1. cubic LiTl2InF6 (Fm-3m), -1% strain applied along the [001] axis: PBE0@PBE calculated Eg (direct) 5.978 eV
2. MoReTe4 (P-6m2): DFT (r2SCAN) net magnetization 0.2 μB per atom
3. PbCdSeTe (R3m), at 8 GPa: mBJ (remark: doubtful: the k-points may have missed a band edge, or a crossing of bands) calculated VBM–CBM gap 0.4 eV
4. monoclinic MnCoTe2S2 (Pm): DFT (PBE) a-axis lattice constant 5.066 Å, b 3.672 Å, c lattice constant 6.025 Å, crystallographic density Dx 6.418 g/cm^3, mean distance to the closest neighbouring atom 2.380 Å, conventional unit-cell parameter β 90.98 °
5. monoclinic GaAlInP3 (Cm): DFT (r2SCAN) ΔHf -0.5 eV per atom
6. cubic Mg3Al (Pm-3m): MACE-MPA-0 (machine-learned potential) average volume per atom 21 Å^3/atom
7. Zn3SiSe (P3m1): LAK (remark: doubtful: it includes the strain energy of another functional's geometry) ΔHf 0.0 eV per atom
8. monoclinic Mo4S3Se4Te (Cm): GFN1-xTB (tight binding) electron effective mass m* 0.79 mₑ
9. α-cristobalite-like carbon dioxide: PET-OMat-S (machine-learned potential) average volume per atom 8 Å^3/atom [experiment: CO2 (Pa-3): volume 14.82 Å³/atom (150 K, diffraction)]
10. monoclinic CoPtNi2Si4 (Pm), (010) in-plane biaxial strain of +1%: GFN1-xTB (tight binding) (remark: doubtful: it relaxed to a cell whose proportions differ from the given one's by over 8%) strain energy 1.239 meV atom⁻¹, avg. in-plane stress (+ = tension) 1.302 GPa
11. tetragonal TiVO4 (I-4m2), -3% (110) biaxial strain, out-of-plane dimension fixed: DFT (LDA) net magnetization 0.1 μB per atom
12. trigonal InAl3N4 (P3m1), +2% (0001) biaxial strain, out-of-plane dimension fixed: PET-MAD-S 1.6 (machine-learned potential) strain energy 12.40 meV atom⁻¹, avg. in-plane stress (+ = tension) 8.216 GPa